Simulation summary

r2SCAN gives B4BaRh4 (P42/n, tetragonal) an electrons per atom (filled shells, Ba 5p) of 5.9, a band centre from the Fermi level (filled shells, Ba 5p) of -12.80 eV, an electrons per atom (filled shells, Rh 4d) of 8.2, a band centre from the Fermi level (filled shells, Rh 4d) of -3.35 eV, an electrons per atom (filled shells, B 2p) of 2.4 and a band centre from the Fermi level (filled shells, B 2p) of -4.32 eV.

r2SCAN predicts that LaP2Rh2 (P4/nmm, tetragonal) has a bulk modulus of 162 GPa.

Measurements on Zn2(PO4)(OH) (P-1) find a volume of 10.82 Å³/atom (diffraction). r2SCAN predicts that zinc hydroxyphosphate (Pnnm, orthorhombic) has a volume of 11.1 Å³/atom.

r2SCAN gives HfZr2O (Pnna) a permittivity at 633 nm (ε1) of 3.7 and a permittivity at 633 nm (ε2) of 20.

r2SCAN gives Mo2TaTi6 (C2/m, monoclinic) a mean Bader basin volume (Ti) of 13.9 Å³, a mean Bader basin volume (Ta) of 20.6 Å³ and a mean Bader basin volume (Mo) of 23.5 Å³.

r²SCAN+U+rVV10 predicts that BiCrO4 (P2/c) has a spin polarisation of current of 100 %.

r²SCAN+U+rVV10 gives AgCl4CoRb (P21/m, monoclinic) a field gradient Vzz (Rb) of -1.83 ×10²¹ V/m², a field gradient's asymmetry (Rb) of 0.15, a quadrupole coupling size (Rb) of 5.90 MHz, a highest NQR line (Rb) of 2.96 MHz, a field gradient Vzz (Ag) of -4.91 ×10²¹ V/m² and a field gradient's asymmetry (Ag) of 0.76.

r2SCAN predicts that AlNbPdPt (P4mm, tetragonal) (remark: metallic, and in good metals electrons carry most of the heat) has a bulk over shear modulus of 2.51, a longitudinal sound speed of 5.24 km/s, a transverse sound speed of 2.67 km/s, a mean sound speed of 3.00 km/s, a Debye temperature of 361 K and a minimum lattice thermal conductivity of 0.96 W/(m K).

r2SCAN predicts that ScZrAu (Cmcm) has a sizes of spin moments (with spin-orbit coupling, Zr) of 0.21 μB.

r2SCAN gives CoGa5V (P4/mmm, tetragonal) a field gradient Vzz (Co) of 1.31 ×10²¹ V/m², a field gradient's asymmetry (Co) of 0.00, a quadrupole coupling size (Co) of 13.3 MHz and a highest NQR line (Co) of 2.85 MHz.

r2SCAN predicts that AlAuV6 (Pm-3, cubic) has an absorption of a small sphere in water (400 to 700 nm) of 11 μm²/μm³ and an absorption of a small sphere in water (700 to 1350 nm) of 3.5 μm²/μm³.

r2SCAN gives ordered Sn0.5Ge0.5F3 (C2/c, monoclinic) a formation energy of -2.58 eV/atom.